Computed values

| Formula | Space group | System | observed | Functional | Remark | Highest-frequency Γ mode without LO–TO splitting [cm-1] |
|---|---|---|---|---|---|---|
| CaMgF4 | Cmmm, No. 65 | - | - | PBE | without LO-TO splitting | 460 |
| wurtzite AlN | P63mc | -1% biaxial strain in the (0001) plane | AlN (F-43m): highest zone-centre phonon = 646 cm⁻¹ (film, infrared spectroscopic ellipsometry) | MACE-MPA-0 (machine-learned potential) | without LO-TO splitting | 732 |
| ScLuO3 | P-3m1, No. 164 | - | - | SevenNet-0 (machine-learned potential) | without LO-TO splitting | 575 |
| Hg2Cd2S3Se | P3m1, No. 156 | - | - | Stillinger-Weber (force field) | without LO-TO splitting | 370 |
| Ga2AlPAs2 | Imm2, No. 44 | - | - | PBEsol | without LO-TO splitting | 414 |
| In2SeS | R3m, No. 160 | - | - | SevenNet-l3i5+D3(BJ) (machine-learned potential) | without LO-TO splitting | 263 |
| K2Be2AsSb | P-6m2, No. 187 | - | - | PET-OMAD-S (machine-learned potential) | without LO-TO splitting | 565 |
| LaScBi2O6 | R3 | - | - | PBE | without LO-TO splitting | 558 |
| HfAsI | P3m1, No. 156 | ε_biax = -1% in the (0001) plane | - | PBE+D3(BJ) | without LO-TO splitting | 219 |
| SnPb2Si3Ge6 | P31m, No. 157 | ε_biax = -0.8% in the (0001) plane | - | r²SCAN | without LO-TO splitting | 355 |
| GeGa2S4 | I-4m2, No. 119 | - | - | PET-OMat-S (machine-learned potential) | without LO-TO splitting | 346 |
| tetragonal ZrOS | P4/nmm | -3% uniaxial strain along [110] | - | PBEsol | without LO-TO splitting | 615 |
| Ag2ZnO2 | P21/c, No. 14 | - | - | MACE-MPA-0 (machine-learned potential) | without LO-TO splitting | 544 |
| SrZrO2I2 | P4mm | - | - | SevenNet-0+D3(BJ) (machine-learned potential) | without LO-TO splitting | 470 |
| β-GaAlO3 | C2/m | +3.6% biaxial strain in the (010) plane | - | PBE | without LO-TO splitting | 734 |
| pyrite-type MgTe2 | - | ε_biax = -0.75% in the (111) plane | - | PET-OMat-S+D3(BJ) (machine-learned potential) | without LO-TO splitting | 239 |
| rock-salt LaSb | Fm-3m | - | - | PET-MAD-S 1.6 (machine-learned potential) | without LO-TO splitting | 112 |
| PbCdSSe | Pmm2 | - | - | PET-OMAD-S (machine-learned potential) | without LO-TO splitting | 212 |
| CaF2-type NiSi2 | - | +3.6% strain along [001], no Poisson relaxation | - | GFN1-xTB (tight binding) | without LO-TO splitting | 168 |
| SnSi4CGe4 | R3m | - | - | PET-MAD-S 1.6 (machine-learned potential) | without LO-TO splitting | 756 |
| SnSi5C6 | P31m, No. 157 | - | - | r²SCAN | without LO-TO splitting | 876 |
| C15 TaV2 | - | +1% uniaxial strain parallel to [001] | - | r²SCAN | without LO-TO splitting | 356 |
| Mn2Co3Ni3 | Pmm2, No. 25 | - | - | PET-OMat-S (machine-learned potential) | without LO-TO splitting | 284 |
| alpha-SnO | P4/nmm, No. 129 | (001) biaxial strain, ε_∥ = +2.4%, ε_⊥ = 0 | - | r2SCAN+D3(BJ) | without LO-TO splitting | 433 |